With HSEsol, we obtain for a two-dimensional (2D) nanosheet of ordered Sn0.75Ge0.25Se2 (P-3m1, no. 164) (number of layers: 2) a theoretical smallest direct gap of 0.980 eV.
Calculations on Zn4SiGe3N8 (P1, no. 1) with PBEsol yield a mean distance from Si to its 4 nearest neighbours of 1.761 Å.
With PBE, we obtain for a neutral Si monovacancy (V_Si) (site 7 of 9) in ordered Ge0.25Si0.75 (P3m1, no. 156) (48 atoms per supercell) a theoretical gap between filled and empty levels of 0.000 eV.
With PBE, we obtain for ferroelectric lithium tantalate (R3c, no. 161) (remark: doubtful: it includes the strain energy of another functional's geometry) an energy of formation of -2.68 eV/atom. When it is measured, the formation enthalpy is -1419.2 kJ/mol (hexagonal, 298 K).
Calculations on a Zr-for-Hf substitution (Zr_Hf) (site 1 of 2) in hafnium titanium iridium silicide Hf2TiIrSi4 (Pm, no. 6) (12.5% Zr doping) with r²SCAN yield a density of states within about 0.4 eV of the Fermi level of 0.433 states/eV per atom.
With LDA, we obtain for a (110)-oriented surface of titanium tin sulfide TiSnS4 (Imma, no. 74) (t_film = 5.1 Å) an ionization energy of 6.00 eV.
With EAM (force field), we obtain for intermetallic Ag2Al5 (R-3m, no. 166) a shear modulus (Hill average) of 28.02 GPa, a Young's modulus (Hill average) of 75.95 GPa, an elastic constant C11 of 126.5 GPa, an elastic constant C12 of 69.22 GPa, an elastic constant C13 of 64.75 GPa and an elastic constant C33 of 136.1 GPa.
With HSE06@PBE, we obtain for a two-dimensional (2D) nanosheet of MoO2Br2 (molybdenum dibromide dioxide) (Cc, no. 9) (1L) a theoretical band gap of 2.33 eV.
Calculations on a neutral N monovacancy (V_N) (next to 1 Ge and 2 Si) in ordered Ge1.5Si1.5N4 (R3, no. 146) (pure-element reservoirs, 28-atom supercell) with PBE+D3(BJ) (remark: doubtful: it includes the strain energy of another functional's geometry) yield a defect formation energy of 4.22 eV.
Calculations on a (100)-oriented surface of LiGaO2 (lithium gallate) (Pna21, no. 33) (t_film = 13.5 Å) with PW91 (remark: doubtful: it includes the strain energy of another functional's geometry) yield a surface energy of 1.39 J/m2.
Calculations on antiperovskite trisodium oxybromide with PW91 yield a mean electron mass of 0.32 m_e.
Calculations on a Fe-for-Sn substitution (Fe_Sn) in SnHfS2Se2 (P3m1, no. 156) (site fraction 1/4) with rev-vdW-DF2 yield a substitution energy of 0.49 eV.
Calculations on the (100) surface of HfO2 (P42/nmc) (9.0 Å film) with HSE06@PBE yield an ionization energy of 6.25 eV.
Calculations on a (100)-oriented surface of intermetallic CoNiCu (Imm2, no. 44) (t_film = 3.7 Å) with PBEsol yield a net moment of 0.88 μB/atom.
Calculations on a (10-10)-oriented surface of wurtzite indium arsenide (P63mc, no. 186) (t_film = 3.7 Å) with WC yield a theoretical band gap of 1.51 eV. Experiment gives InAs (wurtzite, P63mc) a band gap of 0.44 eV (nanostructure, 300 K, polarized photocurrent spectroscopy).
Calculations on a vanadium-for-Cd substitution (site 1 of 4) in ordered CdSe0.25Te0.75 (R3m, no. 160) (25% V doping) with PW91 yield a net spin moment of the cell of 2.959 μB and a largest spin moment on one atom of 2.780 μB.
Calculations on a Nb-for-Ta substitution (Nb_Ta) in TaAl3 (tantalum trialuminide) (Cmmm, no. 65) (site fraction 1/9) with r²SCAN yield a lattice constant a of 5.452 Å, a lattice constant b of 8.331 Å, a lattice constant c of 2.847 Å, a mean distance from the doped site to its 12 nearest neighbours of 2.844 Å and a change in volume per atom of 0.054 %.
Calculations on intermetallic MgZr (R-3m, no. 166) with optB88-vdW (remark: doubtful: it includes the strain energy of another functional's geometry) yield an energy of formation of 0.06 eV/atom.
With LDA, we obtain for a sheet of NiBr2 a largest spin moment on one atom of 1.314 μB.
With PBEsol, we obtain for ordered Hg0.5Zn0.5S (P3m1, no. 156) a lattice constant a of 3.948 Å and a lattice constant c of 6.579 Å.
With PBE, we obtain for a neutral O vacancy (site 1 of 6) in GaAl3O6 (Cm) (30-atom cell) a mean outward shift of the defect site's first shell of neighbours of -0.040 Å and a largest shift of a host atom of 0.212 Å.
With PBE, we obtain for a neutral Mg monovacancy (V_Mg) (site 2 of 2) in SnMg2SiN4 (I-4, no. 82) (40 atoms per supercell) a theoretical widest gap near the Fermi level of 1.510 eV and a theoretical gap between filled and empty levels of 0.000 eV.
Calculations on a (100)-oriented surface of intermetallic Mg4PdZn (C2/m, no. 12) (t_film = 20.1 Å) with PBEsol yield a work function of 2.55 eV.
With PBE, we obtain for a (010)-oriented surface of ordered Hf0.5Zr0.5O2 (Pc, no. 7) (t_film = 10.5 Å) an ionization energy of 7.18 eV.